Calculated properties

EuNbO3 (Imma) was studied in DFT-r2SCAN, where its real relative permittivity (n² − k²) at 633 nm equals -1.8 and its imaginary dielectric function ε2(633 nm) equals 2.9. Within DFT-r2SCAN, Mg3ZrZn4 (P4/mmm) is found to have an abs(CQ) for Zn of 6.10 MHz and a highest pure quadrupole resonance frequency of zinc of 1.64 MHz. Within DFT-r2SCAN, AsP2Y3 (#139) is found to have an interband part of Im ε(ω) at a photon energy of 0.5 eV of 0.77, an interband part of Im ε(ω) at a photon energy of 0.75 eV of 0.65, an interband part of Im ε(ω) at a photon energy of 1 eV of 6.7, an interband part of Im ε(ω) at a photon energy of 1.25 eV of 10, an interband part of Im ε(ω) at a photon energy of 1.5 eV of 11 and an interband part of Im ε(ω) at a photon energy of 2 eV of 10. Sc2IrSi (Amm2) was studied in DFT-r2SCAN, where its N(EF) equals 0.60 per eV per atom. BaGa2Ir2 (#139) was studied in DFT-r2SCAN, where its heat of formation equals -0.6 eV atom⁻¹. wurtzite-derived MoN4Zn3 was studied in DFT-r2SCAN, where its pressure derivative of the band gap equals 5.0 meV/GPa, its calculated dE_g/d ln V equals -0.81 eV, its calculated dE_g^dir/d ln V equals -0.70 eV and its incompressibility K equals 161 GPa. Within r2SCAN+rVV10, Cs2CuRuCl6 (P-3m1) is found to have a mean net atomic charge of Cs from Bader analysis of 0.88 e, a mean net atomic charge of Cu from Bader analysis of 0.78 e, a mean net atomic charge of Ru from Bader analysis of 1.13 e and a mean net atomic charge of Cl from Bader analysis of -0.61 e. CaGaSi (P63/mmc) was studied in DFT-r2SCAN, where its interband part of Im ε(ω) at a photon energy of 0.5 eV equals 25, its interband part of Im ε(ω) at a photon energy of 0.75 eV equals 14, its interband part of Im ε(ω) at a photon energy of 1 eV equals 9.7, its interband part of Im ε(ω) at a photon energy of 1.25 eV equals 9.9, its interband part of Im ε(ω) at a photon energy of 1.5 eV equals 6.6 and its interband part of Im ε(ω) at a photon energy of 2 eV equals 5.7. Within DFT-r2SCAN, La4Mn3RuSi4 (#115) is found to have an orbital-resolved DOS at EF for La 5d (eV⁻¹ per La atom) of 0.75, an orbital-resolved DOS at EF for La 4f (eV⁻¹ per La atom) of 0.079, an orbital-resolved DOS at EF for Mn 3d (eV⁻¹ per Mn atom) of 0.46, an orbital-resolved DOS at EF for Ru 4d (eV⁻¹ per Ru atom) of 0.48 and an orbital-resolved DOS at EF for Si 3p (eV⁻¹ per Si atom) of 0.15. Within DFT-r2SCAN, La2Zn5Pb (Cmcm) is found to have a shear modulus of 41.7 GPa, an elastic modulus of 104 GPa, a Poisson's ratio of 0.25, a theoretical density of 7.68 g cm⁻³, an incompressibility K of 68.3 GPa and an elastic anisotropy index Aᵁ of 0.24. CaF14H2Sb2 (#14) was studied in DFT-r2SCAN, where its V/N equals 14 Å^3/atom. Measurements on it find a volume of 14.18 Å³/atom (diffraction). Ga3Ru4Sc (#47) was studied in DFT-r2SCAN, where its (ρλ)_max (worst transport axis) equals 22.7 ×10⁻¹⁶ Ω m² and its transport spin polarization Pt equals 7 %.